Computed values

When CdS4Tm2 thiospinel is calculated with DFT (PBEsol), the enthalpy of formation is -1.70 eV per atom.
We ran PBE0 on SmCrO3 (space group Pnma) and found that its V/N is 11.2 Å^3/atom. Measurements on SmCrO3 (Pm-3m) find a volume of 11.50 Å³/atom (diffraction).
We ran HSEsol on zinc-blende AgI and found that its calculated bandgap energy is 2.35 eV. Experimentally, it has a band gap of 2.91 eV (sphalerite, 4 K, direct).
We ran r2SCAN meta-GGA on Ba3Ho2P4S16 (space group #60) and found that its V/N is 25.2 Å^3/atom. As measured, Ba3Ho2P4S16 (Pbcn) has a volume of 24.58 Å³/atom (293 K, diffraction).
We ran r2SCANh on rock-salt CsH and found that its B0 is 10 GPa. Measurements on CsH (Fm-3m) find a bulk modulus of 8 GPa (powder, high-pressure X-ray diffraction).
When Nb2O15Pb2Se4 (space group #15) is calculated with r2SCAN, corrected for spin-orbit coupling, the enthalpy of formation is -1.55 eV per atom.
We ran MS2 on IrSn2 (space group Fm-3m) and found that its V/N is 21.7 Å^3/atom. In experiments on it, the volume is 21.22 Å³/atom (diffraction).
We ran PBEsol+U, on the crystal relaxed again in that, with a U of 3.32 eV on Co on Co3O4 (space group Fd-3m) (remark: the highest polar mode's) and found that its zone-center transverse-optic mode frequency ωTO is 665 cm⁻¹.